BaSrZr2O6 in P4/mmm (-2% biaxial strain in the (001) plane) was studied in PET-OMAD-S (machine-learned potential), where its atomic volume equals 13.9 Å³/atom.

Within PBEsol, AgSn in P-6m2 is found to have a lowest ω_opt(Γ) (< 0 if imaginary) of 67.40 cm⁻¹.

Within MACE-MPA-0 (machine-learned potential), CoIr2Si6 in P-3m1, no. 164 is found to have an atomic volume of 14.8 Å³/atom.

Within PBEsol+D3, a freestanding sheet of As2S3 (arsenic trisulfide) (uniaxially strained in-plane by +1%, normal to a shortest lattice vector) is found to have an electron affinity χ of 3.76 eV.

Within PBE, Hf2Zr3MoN6 in Cm, no. 8 ((100) in-plane biaxial strain of -1.5%) is found to have a DOS near EF (about ±0.4 eV) of 0.359 states/eV per atom, an energy difference ΔE with respect to the unstrained lattice of 8.154 meV/atom and a mean in-plane stress σ∥ (positive = tensile) of -7.486 GPa.

A sheet of NbWS2Se2 (+1.5% biaxial strain in its plane) was studied in LDA, where its DOS near EF (about ±0.2 eV) equals 0.475 states/eV per atom.

Within r2SCAN, Zn2BiBr in R-3m, no. 166 is found to have an E_form of -0.12 eV atom⁻¹.

PbCuTe2 in P4/mmm, no. 123 was studied in PET-OMat-S (machine-learned potential), where its atomic volume equals 28.7 Å³/atom.

ordered CdS0.5Se0.5 in I212121, no. 24 ((001) in-plane biaxial strain of -2%) was studied in HSE06@PBE (remark: doubtful: the k-mesh, or the interpolation on it, may be too coarse), where its calculated VBM–CBM gap equals 1.60 eV.

Within PET-OMat-S (machine-learned potential), Mn4N (tetramanganese nitride) in P-43m, no. 215 is found to have an atomic volume of 11.2 Å³/atom. Experiment gives Mn4N (Pm-3m) a volume of 11.57 Å³/atom (diffraction).

olivine-type lithium cobalt phosphate was studied in PBE+U, where its atomic volume equals 10.2 Å³/atom. Experiment gives it a volume of 10.16 Å³/atom (298 K, diffraction).

InGaO3 in Cm, no. 8 ((001) in-plane biaxial strain of +2.4%) was studied in PBEsol, where its calculated VBM–CBM gap equals 1.12 eV. In experiments on unstrained InGaO3 (β-Ga2O3 type, C2/m), the band gap is 3.3 eV (approximate).

ordered Si0.375Ge0.625 in P-43m, no. 215 ((001) in-plane biaxial strain of -1%) was studied in LDA, where its atomic volume equals 20.6 Å³/atom.

Within GW (G₀W₀@PBE), GaAlN2 in P3m1 (-1.5% uniaxial strain along [11-20]) is found to have a calculated Eg (direct) of 4.444 eV.

Within PBEsol0, PbCdSeTe in R3m is found to have a calculated VBM–CBM gap of 1.09 eV.

Within PBE, BaSr2Ru3O9 in P4/mmm is found to have an E_form of -1.77 eV atom⁻¹.

Within PBEsol, ScGaAl2N4 in P3m1, no. 156 ((0001) in-plane biaxial strain of -1%) is found to have a me* of 1.00 m_e.

Cd4Mg3ZnTe8 in I-4m2, no. 119 (P = 1 GPa) was studied in mBJ, where its hole effective mass (harmonic mean over directions) equals 0.385 m_e.

Fe2CoPd in Pmmm, no. 47 ((010) in-plane biaxial strain of -0.5%) was studied in PBEsol, where its lattice parameter along the a axis equals 2.700 angstrom, its b-axis lattice constant equals 5.708 angstrom, its c-axis length equals 9.450 angstrom, its crystal density equals 9.477 g/cm^3, its average distance from each atom to its closest neighbor equals 2.444 angstrom and its minimum first-shell distance around Co equals 2.447 angstrom.

ordered MoS0.5Se1.5 in P3m1, no. 156 ((0001) in-plane biaxial strain of +1%) was studied in rev-vdW-DF2, where its energy difference ΔE with respect to the unstrained lattice equals 2.533 meV/atom and its mean in-plane stress σ∥ (positive = tensile) equals 2.175 GPa.

Within PBE, Al2PAs in P-4m2 (+2.4% biaxial strain in the (001) plane, other dimensions held) is found to have an energy difference ΔE with respect to the unstrained lattice of 12.74 meV/atom and a mean in-plane stress σ∥ (positive = tensile) of 3.674 GPa.

Within PBE+D3(BJ), ZrCl4 (zirconium tetrachloride) in P2/c, no. 13 is found to have a lowest ω_opt(Γ) (< 0 if imaginary) of 42.67 cm⁻¹, an average high-frequency dielectric constant of 3.372 and a long-wavelength refractive index n∞ averaged over polarisation directions of 1.836.

Within PET-OMat-S+D3(BJ) (machine-learned potential), perovskite cadmium metastannate (+2.25% uniaxial strain parallel to [010]) is found to have an energy difference ΔE with respect to the unstrained lattice of 3.773 meV/atom and a tension-positive uniaxial stress of 4.206 GPa.

ordered Cd0.5Hg0.5Se in P3m1, no. 156 ((11-20) in-plane biaxial strain of -3%) was studied in PET-MAD-S 1.6 (machine-learned potential), where its energy difference ΔE with respect to the unstrained lattice equals 9.529 meV/atom and its mean in-plane stress σ∥ (positive = tensile) equals -1.667 GPa.